DFT results

Task: estimate the r2SCAN result for tetragonal perovskite PbVO$_3$.
Answer: magnetic moment 0.2 μB/atom

Q: What does PET-MAD-S 1.6 (machine-learned potential) give for Au4Ga4Se6TeS [Amm2]?
A: The formation energy is -0.2 eV per atom.

Task: estimate the LDA result for trigonal Ge$_4$Si$_3$C [No. 156].
Answer: density of states within about 0.2 eV of the Fermi energy 0.109 states/eV per atom

Q: What does r2SCAN give for trigonal Cd$_2$Zn$_2$S$_3$Se [No. 156]?
A: The unit cell dimension a is 4.020 Å, the lattice constant c is 13.27 Å, the calculated density is 4.745 g/cm3 and the ⟨d$_{NN}$⟩ is 2.435 Å.

Q: What does LDA give for MgGeN2 [P3m1] (+0.5% biaxial strain in the (0001) plane)?
A: The atomic volume is 12 Å³/atom.

Q: What does r2SCAN give for a sheet of Sn2Pt2S4Te3Se (remark: doubtful)?
A: The valence band maximum below the vacuum level is 4.8 eV.

Q: What does PBE give for trigonal copper indium gallium oxide Cu$_2$InGaO$_4$ [No. 164]?
A: The frequency of the lowest Γ-point optical mode (negative values denote imaginary frequencies) is 47.39 cm^-1.

Task: estimate the PET-OMAD-S (machine-learned potential) result for Ti2HfMoC4 [C2/m] (-2.4% uniaxial strain along [010]).
Answer: atomic volume 10 Å³/atom

Q: What does PBE give for tetragonal lead cadmium fluoride PbCd$_2$F$_6$ [No. 139] (biaxial ε$_∥$ = +1.5%, (001) plane)?
A: The atomic volume is 15 Å³/atom.

Q: What does AM05 give for Al4As3P [P3m1]?
A: The calculated VBM–CBM gap is 1.6 eV.

Task: estimate the PBEsol result for A15 vanadium-gallium (under +1.12% shear between [110] and [001]).
Answer: density of states within about 0.2 eV of the Fermi energy 1.817 states/eV per atom, energy difference ΔE with respect to the unstrained lattice 0.097 meV/atom and τ$_{shear}$ 0.216 GPa

Q: What does PBEsol give for tetragonal sodium copper hafnium nitride NaCuHfN$_2$ [No. 115] (remark: doubtful)?
A: The elastic stiffness constant C$_{11}$ is 192.2 GPa and the elastic stiffness constant C$_{12}$ is 104.7 GPa.

Task: estimate the PBE result for orthorhombic Ga$_3$Ni$_3$P$_4$Cl$_4$ [No. 44].
Answer: calculated density 4.168 g/cm3, ⟨d$_{NN}$⟩ 2.324 Å, unit cell dimension a 6.520 Å, b lattice parameter 7.182 Å, lattice constant c 11.08 Å and avg. 1NN shell distance (Ga site) 2.502 Å

Task: estimate the MACE-MPA-0 (machine-learned potential) result for tetragonal iron cobalt nickel silicide Fe$_2$Co$_6$NiSi$_3$ [No. 139] (+2% axial strain in the [100] direction).
Answer: energy difference ΔE with respect to the unstrained lattice 2.737 meV/atom and axial stress under uniaxial loading (tensile positive) 4.174 GPa

Task: estimate the PBEsol result for monoclinic In$_2$Al$_3$BN$_6$ [No. 8] (cell parameters taken from Ga$_2$Al$_3$BN$_6$) (remark: doubtful).
Answer: harmonic mean of the directional hole effective masses 1.219 m₀

Q: What does PBE+D3(BJ) give for monoclinic zirconium tin selenide ZrSnSe$_4$ [No. 10]?
A: The unit cell dimension a is 5.980 Å, the b lattice parameter is 3.768 Å, the lattice constant c is 6.708 Å, the calculated density is 5.780 g/cm3, the ⟨d$_{NN}$⟩ is 2.697 Å and the β (conventional cell) is 92.15 deg.

Q: What does PBE give for Sr3P4 [Fdd2] (on the lattice of Sr3As4)?
A: The calculated smallest valence-to-conduction band gap at the same k-point is 1.183 eV.

Task: estimate the SevenNet-l3i5 (machine-learned potential) result for Ba2AlTaO6 [Fm-3m].
Answer: VRH shear modulus G 89.89 GPa, Hill-averaged Young's modulus 227.9 GPa, Poisson's ratio (Voigt–Reuss–Hill average) 0.268, longitudinal acoustic velocity (polycrystalline average) 6.211 km s⁻¹, v$_t$ (polycrystal) 3.497 km s⁻¹ and θ$_D$^el 491.7 K

Q: What does PBEsol give for Al2Hf2O7 [C2/m]?
A: The formation energy is -3.2 eV per atom.

Task: estimate the PET-OMat-S (machine-learned potential) result for trigonal Si$_3$Ge$_2$Sn [No. 156] (biaxial ε$_∥$ = +2.4%, (0001) plane) (remark: without LO-TO splitting).
Answer: top zone-centre optical mode 403 cm^-1

Task: estimate the r2SCAN result for CdP4 [P21/c].
Answer: VRH shear modulus G 32.40 GPa, Hill-averaged Young's modulus 83.19 GPa, Poisson's ratio (Voigt–Reuss–Hill average) 0.284, longitudinal acoustic velocity (polycrystalline average) 5.320 km s⁻¹ and v$_t$ (polycrystal) 2.923 km s⁻¹

Q: What does PET-OMat-S (machine-learned potential) give for NbRuN2 [P-6] (at 3 GPa)?
A: The atomic volume is 11 Å³/atom.

Task: estimate the PET-OMAD-S (machine-learned potential) result for rhombohedral lithium vanadium oxide LiVO$_2$ [No. 166] (-2% axial strain in the [0001] direction) (remark: without LO-TO splitting).
Answer: top zone-centre optical mode 615 cm^-1

Q: What does PBE give for cubic hafnium antimonide HfSb [No. 221] (remark: without LO-TO splitting)?
A: The top zone-centre optical mode is 126 cm^-1.

Task: estimate the LDA result for Mg2TiGeO6 [R3] (+1.6% uniaxial strain along [0001]).
Answer: electron effective mass m* 1.26 m₀

Task: estimate the PBEsol result for monoclinic Ge$_3$Si$_3$N$_8$ [No. 6] (biaxial ε$_∥$ = +0.75%, (001) plane).
Answer: unit cell dimension a 7.881 Å, b lattice parameter 3.016 Å, lattice constant c 7.808 Å, calculated density 4.276 g/cm3, ⟨d$_{NN}$⟩ 1.767 Å and shortest Ge nearest-neighbour distance 1.813 Å

Task: estimate the PBEsol result for monoclinic GeSi$_3$O$_8$ [No. 5] (biaxial ε$_∥$ = -0.8%, (100) plane).
Answer: first-shell Ge bond distance (max.) 1.743 Å and lattice strain perpendicular to the (100) planes 0.054 %

Q: What does PET-OMat-S (machine-learned potential) give for orthorhombic ruthenium palladium cobalt silicide RuPd$_2$Co$_3$Si$_3$ [No. 38] (under +1.5% shear between [001] and [100])?
A: The energy difference ΔE with respect to the unstrained lattice is 0.849 meV/atom and the τ$_{shear}$ is 1.422 GPa.

Task: estimate the GW (G₀W₀@PBE) result for B1 lithium chloride (biaxial ε$_∥$ = +1%, (110) plane).
Answer: calculated VBM–CBM gap 9.1 eV
When unstrained LiCl (Fm-3m) is measured, the band gap is 9.4 eV.

Task: estimate the LDA result for In4AsN3 [P-43m] (+2.25% uniaxial strain along [111]).
Answer: frequency of the lowest Γ-point optical mode (negative values denote imaginary frequencies) 82.71 cm^-1

Q: What does PET-OMat-S (machine-learned potential) give for orthorhombic hafnium titanium oxide Hf$_3$TiO$_8$ [No. 71] (-3% axial strain in the [100] direction)?
A: The atomic volume is 12 Å³/atom.

Q: What does LDA give for tetragonal rubidium cadmium antimonide RbCdSb [No. 129] (biaxial ε$_∥$ = +2.4%, (001) plane) (remark: without LO-TO splitting)?
A: The top zone-centre optical mode is 143 cm^-1.